Calculated properties

We ran r2SCAN+rVV10 on GaGe2Te (P-3m1, trigonal) and found that its V/N is 26 Å3/atom.
We ran r2SCAN meta-GGA on GdGa (Cmcm, orthorhombic) and found that its maximum magnetic moment on an individual atom is 7.25 μB, its net magnetization is 1.83 T, its abs((N_↑ − N_↓)/(N_↑ + N_↓)) at E_F is 16 % and its energy of the lowest non-ferromagnetic order relative to the ferromagnetic state is 6 meV per magnetic atom. When it is measured, the ordered moment is 6.7 μB (for Gd, give or take 0.4, at 3.6 K, by neutron diffraction, on a powder).
When WFeAl2Si2 (F222, orthorhombic) is calculated with r2SCAN meta-GGA, the theoretical density is 7.43 g/cc, the decomposition energy ΔE_d (compound minus competing phases) is 123 meV per atom and the E_coh is 5.02 eV per atom.
We ran r2SCAN+rVV10 on TaW17MoS35 (Cm, monoclinic) and found that its bulk elastic modulus is 64 GPa.
We ran the study of a defect (r2SCAN+rVV10, against HSE06's band edges) on H at an interstitial site (H_i) in HgBe3Te4 (P63mc, hexagonal) and found that its ΔH_f of the defect at E_F = E_VBM + E_g/2 in its most favorable growth limit is 1.56 eV.
We ran r2SCAN meta-GGA on Nd3GdAl4O12 (Pm, monoclinic) (remark: 4f moments left out; the magnetic order is undecided) and found that its maximum magnetic moment on an individual atom is 6.88 μB, its net magnetization is 0.39 T and its energy of the lowest non-ferromagnetic order relative to the ferromagnetic state is 0.0 meV per magnetic atom.
When NaBi2 (P-421m, tetragonal) is calculated with r2SCAN+rVV10, the E_form is -0.1 eV per atom.
We ran r2SCAN meta-GGA on RuCu (R-3m, rhombohedral) and found that its shear modulus is 99 GPa and its Young's modulus (Y) is 259 GPa.
When Mg3Zn8AlTe12 (P1, triclinic) is calculated with HSEsol, the V/N is 29 Å3/atom.
When NaGdZn6Ni12O32 (Cm, monoclinic) is calculated with r2SCAN+U, the E_form is -1.1 eV per atom.
When ordered Mg0.5Zn0.5As (Pca21, orthorhombic) is calculated with r2SCAN meta-GGA, the V/N is 21 Å3/atom.
When Ag2CdSiS4 (P21/c, monoclinic) is calculated with r2SCAN meta-GGA, the magnetization M is 0.0 μB per atom.